First-principles data

According to HSE06 hybrid DFT, HoB₃O₆ (space group R3̄) (remark: 4f levels left out) has a calculated band gap of 7.18 eV.

At the GW (G0W0@r²SCAN) level, AlO(NO₃) (space group P6₁) (start: r²SCAN) shows a calculated band gap of 7.81 eV.

According to HSE06 hybrid DFT, CdTh₅Se₄ (space group R3̄m) has a calculated band gap of 0.00 eV.

At the optB86b-vdW level, Au2RuS8 (space group P-1) shows a calculated band gap of 0.00 eV.

According to HSE06 hybrid DFT, IrO3 (space group Fd-3m) has a calculated band gap of 0.00 eV.

At the HSE06 hybrid DFT level, beta-Li₃VO₄ shows a calculated band gap of 5.74 eV. Measurements on Li3VO4 (Pmn21) find an optical gap of 3.87 eV (single crystal, UV-visible transmission edge).

At the HSEsol level, CsPaSe₃ (space group P6₃/mmc) shows a calculated band gap of 1.43 eV.

At the DD-RSH-CAM with spin-orbit coupling level, Bi2O3 (space group R3) shows a calculated band gap of 3.68 eV. Experimentally, Bi2O3 (P21/c) has a band gap of 2.8 eV (approximate).

According to r2SCAN meta-GGA, BaCuGaP₂ (space group Imma) has a calculated band gap of 0.00 eV.

According to HSE06 hybrid DFT, Hg₂CdI₄ (space group I4̄2m) has a calculated band gap of 1.88 eV.

At the r²SCAN+rVV10 level, FeScAlCrTe₆ (space group Cm) shows a calculated band gap of 0.38 eV.

At the r²SCAN+rVV10 level, ZrAs2Se5 (space group C2) shows a calculated band gap of 0.95 eV.

At the HSE06 hybrid DFT level, CsInTe₂ (space group I4/mcm) shows a calculated band gap of 1.93 eV. In the lab, it shows a band gap of 2.16 eV.

According to HSE06 hybrid DFT, CuBeAlWN₄ (space group I4̄) has a calculated band gap of 2.94 eV.

At the r2SCAN meta-GGA level, TaN (space group P6₃/mmc) shows a calculated band gap of 0.00 eV. When TaN (ε, hexagonal B35) is measured, the band gap is 0 eV (a metal, no gap).

According to r²SCAN+rVV10, Co₂Al₂S₅ (space group P2/c) has a calculated band gap of 0.00 eV.